Simulation summary

| formula | symmetry | method | result | measured |
|---|---|---|---|---|
| Ba2Cu3O4Cl2 | I4/mmm | MS2 | V/N 19.4 Å³/atom | volume = 19.10 Å³/atom (diffraction) |
| orthorhombic Ag2SO4 | Fddd | r2SCANh | V/N 13.7 Å³/atom | volume = 13.40 Å³/atom (diffraction) |
| FeGa<sub>3</sub> | P4<sub>2</sub>/mnm, #136 | r2SCAN0 | V/N 15.1 Å³/atom | volume = 16.12 Å³/atom (diffraction) |
| Re2O7 | P212121 | vdW-DF-cx | ΔH<sub>f</sub> -1.56 eV atom⁻¹ | formation enthalpy = -1241 kJ/mol |
| full-Heusler Mn<sub>2</sub>VGa | - | PBEsol | ΔH<sub>f</sub> -0.22 eV atom⁻¹ | - |
| As2O5 | P212121 | revPBE | V/N 13.1 Å³/atom | volume = 12.07 Å³/atom (diffraction) |
| half-Heusler TiPtSn | - | PBE | ΔH<sub>f</sub> -0.82 eV atom⁻¹ | - |
| Bi<sub>2</sub>Ge<sub>3</sub>O<sub>9</sub> | P6<sub>3</sub>/m, #176 | optB86b-vdW | B<sub>0</sub> 53 GPa | - |
| Tl<sub>2</sub>Hg<sub>3</sub>S<sub>4</sub> | C2/c, #15 | HSE06 | V/N 28.8 Å³/atom | volume = 25.07 Å³/atom (293 K, diffraction) |
| Ba-I | - | revPBE+D3 | V/N 60.8 Å³/atom | volume = 62.50 Å³/atom (5 K, diffraction) |
| Ag<sub>5</sub>IO<sub>6</sub> | R-3c, #167 | vdW-DF-cx | ΔH<sub>f</sub> -0.21 eV atom⁻¹ | - |
| CoP<sub>3</sub> skutterudite | - | PBEsol, at 300 K with vibrations, on the crystal relaxed again in that | V/N 14.1 Å³/atom | volume = 14.33 Å³/atom (diffraction) |